Computed values

GGA-PBE run on Pb2SSe (R3m) finished: volume per atom = 37.2 Å³/atom
DFT-LDA run on Cs4PbSnSe6 (Cm) finished: CBM effective mass = 0.39 m_0
GGA-PBEsol run on σ-Ni₂P₂O₇ (P2₁/c, #14), +1% biaxial strain in the (001) plane (remark: not the ground state) finished: longest O–neighbour distance in the first coordination sphere = 1.566 Å, perpendicular strain ε⊥ along the (001) normal = -1.009 %
GGA-PBEsol run on NbNaSe₃ (R3c, #161) finished: volume per atom = 24.0 Å³/atom
rSCAN run on VHfW₂S₈ (Pmm2, #25) finished: calculated electronic band gap = 0.00 eV
GGA-PBE run on MoSnTe₄, two-dimensional structure finished: DOS within ~0.2 eV of EF = 0.719 states/eV per atom
GGA-PBE run on AlBiO₃ (P4mm, #99), on the lattice of BiFeO3 finished: calculated electronic band gap = 1.72 eV
PET-OMat-S (machine-learned potential) run on vacancy-ordered double perovskite PtK₂I₆ (Fm3̄m, #225) finished: formation energy = -0.89 eV per atom
PET-OMat-S (machine-learned potential) run on PdAs₂ (Pa3̄, #205) finished: volume per atom = 18.7 Å³/atom; vs lab value: volume 17.87 Å³/atom (diffraction)
GGA-PBE run on 4H-SiC (remark: without LO-TO splitting) finished: maximum zone-center phonon frequency (no LO-TO splitting) = 896 cm^-1; vs lab value: SiC (3C (zinc blende), F-43m): highest zone-centre phonon 797.5 cm⁻¹ (292 K, FTIR reflectance)
MACE-MPA-0 (machine-learned potential) run on Al₃Ga₂InSb₆ (Pm, #6) finished: lowest zone-center optical phonon frequency (negative if imaginary) = 40.18 cm^-1
DFT-LDA run on TiIn₂ZnN₄ (P6̄m2, #187) finished: CBM effective mass = 0.09 m_0